First-principles data

formula & symmetry & system & theory & remark & result & experimental value \\
\hline
SrZn$_{3}$In & #107 & - & DFT (r2SCAN) & - & average DOS within approximately ±0.2 eV of the Fermi level 0.425 states/eV per atom & - \\
FeOsRhGe & #216 & - & hybrid DFT (HSE06) & - & V/N 13.5 A^3/atom & - \\
AgBiOSe & #129 & - & DFT-PBEsol & - & lowest q = 0 optical phonon frequency ν$_{opt}$ (minus sign if imaginary) 38.72 cm⁻¹ & - \\
TiNbSi$_{2}$As$_{2}$ & #99 & - & DFT (LDA) & - & enthalpy of formation -0.72 eV per atom & - \\
TlNiF6 & R-3 & - & DFT-PBEsol & - & magnetization M 0.12 μB per atom & - \\
GaAl$_{3}$N$_{3}$As & #8 & at p = 6 GPa & DFT (r2SCAN) & - & V/N 12.8 A^3/atom & - \\
PbSn & R-3m & -3% uniaxial strain along [1-100] & DFT (LDA) & without LO-TO splitting & ω$_{max}$(Γ) 171 cm⁻¹ & - \\
InAl$_{3}$P$_{2}$Bi$_{2}$ & #35 & - & hybrid DFT (HSE06) & - & calculated direct band gap 0.502 eV & - \\
AgSn & #11 & - & PET-OMat-S (machine-learned potential) & - & enthalpy of formation 0.02 eV per atom & - \\
antifluorite Li$_{2}$O & - & biaxially strained by +2.4% in the (110) plane, cell otherwise fixed & AM05 & - & ΔE vs. the undeformed cell 5.325 meV/atom; average in-plane normal stress (+ tensile, − compressive) 4.362 GPa & - \\
Na$_{2}$InScSeS$_{3}$ & #6 & - & DFT (r2SCAN) & - & average electron effective mass 0.43 mₑ & - \\
1T-SnSe$_{2}$ & - & under +3.38% shear between [11-20] and [0001] & HSE06+D3 & doubtful: the k-points may have missed a band edge, or a crossing of bands & calculated band gap 1.46 eV & SnSe2 (P-3m1): band gap 1.0 eV (n-type) \\
YHfPtPd & #216 & - & hybrid DFT (HSE06) & - & V/N 19.7 A^3/atom & - \\
Zr$_{4}$GaSi & #97 & - & DFT-PBEsol & - & lowest q = 0 optical phonon frequency ν$_{opt}$ (minus sign if imaginary) 113.0 cm⁻¹; phonon-induced electrical resistivity parallel to the basal plane at 300 K 33.34 μΩ·cm; phonon resistivity ρ$_{ph}$ parallel to c at T = 300 K 18.06 μΩ·cm; electron-phonon coupling constant λ 0.354; electronic mean free path ℓ at 300 K 5.017 nm & - \\
CaPdAlGe & #160 & - & DFT (r2SCAN) & - & phonon-induced electrical resistivity parallel to the basal plane at 300 K 32.86 μΩ·cm; phonon resistivity ρ$_{ph}$ parallel to c at T = 300 K 54.01 μΩ·cm; electron-phonon coupling constant λ 0.715; electronic mean free path ℓ at 300 K 4.201 nm & - \\
NaYSeTe & I212121 & +1.6% biaxial strain in the (001) plane & HSEsol & - & calculated band gap 2.84 eV & - \\
SrBiBO$_{4}$ & #12 & - & DFT (r2SCAN) & - & lowest q = 0 optical phonon frequency ν$_{opt}$ (minus sign if imaginary) 46.02 cm⁻¹; one-third of the trace of the high-frequency dielectric tensor 3.998; directionally averaged long-wavelength refractive index 2.000 & - \\
K$_{2}$Na$_{2}$SiCN$_{4}$ & #8 & - & PET-OMat-S (machine-learned potential) & - & enthalpy of formation -0.30 eV per atom & - \\
beta-BeO & - & uniaxial [100] strain of +3% & DFT (LDA) & - & static ε$_{r}$ 6.8 & unstrained BeO (P63mc): static permittivity 6.7 (at 10 GHz) \\
Hf$_{3}$ZrSn$_{2}$C$_{2}$ & #156 & - & MACE-MPA-0 (machine-learned potential) & without LO-TO splitting & ω$_{max}$(Γ) 465 cm⁻¹ & - \\
Pt$_{5}$In & #189 & - & DFT (r2SCAN) & - & average DOS within approximately ±0.2 eV of the Fermi level 1.003 states/eV per atom; isotropically averaged Drude plasma energy 4.796 eV; ħω_p,ab 4.900 eV; c-axis Drude plasma frequency 4.583 eV; directionally averaged resistivity–mean free path product 10.24 10⁻¹⁶ Ω m²; ρλ figure of merit for basal-plane transport 10.05 10⁻¹⁶ Ω m² & - \\
BaSrCa$_{2}$Sn$_{2}$ & #31 & - & DFT (LDA) & doubtful: the gap is so narrow that the bands may be inverted & average electron effective mass 0.13 mₑ & - \\
AuGeSb & #198 & - & DFT (r2SCAN) & - & lattice parameter a 6.439 Å; density 9.736 g cm⁻³; avg. NN distance r$_{NN}$ 2.633 Å & - \\
SrAg$_{2}$S$_{2}$ & #164 & - & DFT-PBEsol & - & stiffness matrix element C13 44.79 GPa; stiffness matrix element C33 102.5 GPa; stiffness matrix element C44 22.81 GPa; VRH Poisson's ratio 0.321; isotropic aggregate V$_{P}$ 4.207 km/s; speed of sound (shear waves, polycrystal) 2.159 km/s & - \\
ordered Mg$_{0.5}$Hg$_{0.5}$O & #15 & - & hybrid DFT (HSE06) & - & V/N 13.1 A^3/atom & - \\
Bi$_{2}$O$_{2}$Se & #139 & at p = 5 GPa & DFT (r2SCAN) & - & lowest q = 0 optical phonon frequency ν$_{opt}$ (minus sign if imaginary) 65.03 cm⁻¹; Tr(κ$_{L}$)/3 at 300 K 4.014 W/(m·K); in-plane (⊥ c) lattice thermal conductivity at 300 K 4.796 W/(m·K); lattice thermal conductivity parallel to c (300 K) 2.451 W/(m·K); mean phonon thermal conductivity κ$_{ph}$ at 300 K, excluding phonon-isotope scattering 4.058 W/(m·K) & Bi2O2Se (I4/mmm) at ambient pressure: thermal conductivity 1 W/(m K) (polycrystal, 295 K, measured total); Bi2O2Se (I4/mmm) at ambient pressure: thermal conductivity 1.74 W/(m K) (single crystal, in the basal plane, 300 K, frequency-domain thermoreflectance), thermal conductivity 0.92 W/(m K) (single crystal, along c, 300 K, frequency-domain thermoreflectance) \\
K$_{3}$Bi$_{3}$Te$_{2}$SSe$_{3}$ & #8 & - & hybrid DFT (HSE06) & - & lowest q = 0 optical phonon frequency ν$_{opt}$ (minus sign if imaginary) 31.05 cm⁻¹ & - \\
In$_{3}$GaSbAs$_{3}$ & #38 & +3.6% (100) biaxial strain & hybrid DFT (HSE06) & - & ΔE vs. the undeformed cell 27.72 meV/atom; average in-plane normal stress (+ tensile, − compressive) 3.685 GPa & - \\
BaNbSbO$_{6}$ & #8 & - & r2SCAN+D3(BJ) & - & enthalpy of formation -2.50 eV per atom & - \\
GaAl$_{3}$PN$_{3}$ & #6 & - & DFT (r2SCAN) & - & average of the 4 shortest interatomic distances from the N site 1.950 Å & - \\
NbCuB & P-62m & - & MS1 & - & average DOS within approximately ±0.2 eV of the Fermi level 0.434 states/eV per atom & - \\
SrCu2O3 & Pmmn & - & PBEsol+D3(BJ) & - & average DOS within approximately ±0.4 eV of the Fermi level 0.301 states/eV per atom & - \\